Computed values

compound & space group & system & experiment & theory & remark & result \\
\hline
FeTaAs & No. 62 & nonmagnetic calculation & - & r2SCAN meta-GGA & - & bulk elastic modulus 248 GPa \\
Ta2Ni3Si & P63/mmc & - & - & r2SCAN meta-GGA & - & ρ 12.21 g/cm³; energy relative to the most stable decomposition products 19 meV/atom; E$_{coh}$ 6.26 eV per atom; DOS(E$_{F}$) 0.58 per eV per atom \\
Fe$_{2}$LiCl$_{5}$ & No. 141 & - & - & r2SCAN+U & - & calculated E$_{g}$^dir 3.17 eV \\
BaLiPO$_{4}$ & No. 159 & - & - & DD-r2SCANH with spin-orbit coupling & - & calculated band gap 8.36 eV \\
Mg2MnWO6 & R3 & - & - & r2SCAN+U & - & ρ 5.87 g/cm³; energy relative to the most stable decomposition products 20 meV/atom \\
PbMg$_{2}$P$_{2}$ & No. 164 & - & - & HSE06 hybrid DFT & - & calculated band gap 0.90 eV \\
InBF$_{4}$ & No. 121 & - & - & r2SCAN meta-GGA & - & ΔH$_{f}$ -2.71 eV per atom \\
Na3(CO3)F & R-3c & - & - & r2SCAN meta-GGA & - & net spin moment 0.00 μB/atom \\
AuCl & No. 72 & - & - & r2SCAN+D4 & - & volume 25.2 Å³ per atom \\
half-Heusler BiPtLu & - & - & - & DFT (PBE) & - & volume 24.8 Å³ per atom \\
U4TiC3 & R-3m & - & - & r2SCAN meta-GGA & - & ρ 14.81 g/cm³; energy relative to the most stable decomposition products 84 meV/atom; E$_{coh}$ 6.52 eV per atom; DOS(E$_{F}$) 1.19 per eV per atom \\
LiMnFe2O4 & P1 & - & - & r2SCAN+U & - & net spin moment 0.50 μB/atom \\
LaSbOSe$_{2}$ & No. 111 & - & - & r2SCAN meta-GGA & - & ρ 5.78 g/cm³; E$_{coh}$ 4.74 eV per atom \\
Cs$_{2}$B$_{3}$F$_{11}$ & No. 5 & - & - & DFT (PBEsol) & - & volume 21.1 Å³ per atom \\
BeSrF$_{4}$ & No. 70 & - & - & r2SCAN+rVV10 & - & ΔH$_{f}$ -3.93 eV per atom \\
KSiBO$_{4}$ & No. 5 & - & - & DD-r2SCANH & - & DD-r²SCANH direct–fundamental gap difference E$_{g}$,dir − E$_{g}$ 0.32 eV \\
LiCoP2O7 & P1 & - & - & r2SCAN+U & - & volume 10.4 Å³ per atom \\
BaCaLu$_2$O$_5$ & #63 & - & - & HSE06 hybrid DFT & - & calculated band gap 4.75 eV \\
Ti$_{2}$Cl & No. 166 & - & - & r2SCAN+rVV10 & - & volume 18.2 Å³ per atom \\
Lu$_{8}$YbSr$_{3}$O$_{16}$ & No. 6 & - & - & HSE06 hybrid DFT & - & ΔH$_{f}$ -3.42 eV per atom \\
rhombohedral CrCl$_{3}$ & No. 148 & - & saturation moment per atom = 0.75 μB (rhombohedral low-temperature phase, in a saturating field, 2 K, magnetization) & r2SCAN+U & the magnetic order is undecided & net spin moment 0.75 μB/atom \\
Bi$_{2}$Cs$_{3}$Br$_{9}$ & No. 155 & - & - & r2SCAN+rVV10 & - & ΔH$_{f}$ -1.35 eV per atom \\
Ni$_{3}$Tb$_{2}$Sb$_{4}$ & No. 115 & - & - & r2SCAN meta-GGA & - & volume 21.0 Å³ per atom \\
NaPbSb & P63mc & - & - & r2SCAN meta-GGA & - & net spin moment 0.00 μB/atom \\
Bi$_{2}$Y$_{4}$Se$_{3}$ & No. 164 & - & - & DFT (PBE) & - & ΔH$_{f}$ -1.36 eV per atom \\
CrFeNiO$_{4}$ & No. 74 & - & CrFeNiO4 (spinel, Fd-3m): saturation moment per atom = 0.086 μB & DFT (PBE) & - & largest atomic magnetic moment 3.30 μB; μ_0M_s 0.00 T; lowest energy among non-FM spin configurations, referenced to FM -108 meV per magnetic atom \\
MnTl$_{2}$O$_{4}$ & No. 12 & - & - & r2SCAN+rVV10 & - & largest atomic magnetic moment 0.90 μB; μ_0M_s 0.10 T; Fermi-level spin polarization magnitude 100 %; lowest energy among non-FM spin configurations, referenced to FM 19 meV per magnetic atom \\
PdUGe & No. 62 & - & - & r2SCAN meta-GGA & - & net spin moment 0.00 μB/atom \\
PtNa$_{2}$H$_{4}$ & No. 139 & - & - & DFT (PBE) & - & ρ 4.33 g/cm³; energy relative to the most stable decomposition products -32 meV/atom; E$_{coh}$ 2.77 eV per atom \\
SrBC2Cl & Ama2 & - & - & r2SCAN meta-GGA & - & shear modulus 47 GPa; Young's modulus 116 GPa \\
FeCuLiF$_{6}$ & No. 102 & - & - & r2SCAN meta-GGA & - & net spin moment 0.00 μB/atom \\
VBaKSe$_{4}$ & No. 11 & - & - & DFT (PBE) & - & net spin moment 0.00 μB/atom \\